First-principles data

When Ag$_{3}$Ca$_{2}$Ga (Cm) is calculated with BEEF-vdW, the computed band gap is 0.00 eV. We ran SCAN0 on high-pressure clinoenstatite (MgO$_{3}$Si) (-0.75% biaxial strain in the (001) plane) and found that its computed band gap is 7.85 eV. Measurements on unstrained MgO3Si (enstatite, Pbca) find a band gap of 8.8 eV (300 K, normal-incidence specular reflectance). We ran r²SCAN on PdSrZn$_{4}$ (F$\bar{4}$3m) and found that its computed band gap is 0.00 eV. When BeMg$_{2}$O$_{3}$ (Cc) is calculated with r2SCAN+D3(BJ)-ATM, the computed band gap is 5.01 eV. When HgTe (Pmmn) is calculated with N12, the computed band gap is 0.00 eV. Experimentally, HgTe (F-43m) has a band gap of 0 eV (a semimetal, at an unstated temperature). When HfMo$_{2}$O (Cmmm) is calculated with HSE06, the computed band gap is 0.00 eV. When FI$_{2}$KSn (P2$_{1}$/m) (-1.5% biaxial strain in the (001) plane) is calculated with GW (G0W0 from r2SCAN), the computed band gap is 4.13 eV. We ran rVV10 on CClF$_{3}$ (Cmc2$_{1}$) (at 6 GPa) and found that its computed band gap is 6.33 eV. When Cd$_{4}$SSe$_{2}$Te (R3m) (+2% biaxial strain in the (10-10) plane, other dimensions held) is calculated with HSE06, the computed band gap is 0.67 eV. When Lu$_{2}$NbO$_{8}$P (P$\bar{4}$2m) is calculated with PBEsol, the computed band gap is 3.19 eV. We ran HSE06 on MnPt (Pm$\bar{3}$m) (remark: not the ground state) and found that its computed band gap is 0.00 eV. Experimentally, MnPt (P4/mmm) has a band gap of 0 eV (metallic, no gap). When greenockite (CdS) (+2% uniaxial strain along [0001]) is calculated with PBEsol, the computed band gap is 1.02 eV. In experiments on unstrained CdS (P63mc), the band gap is 2.42 eV.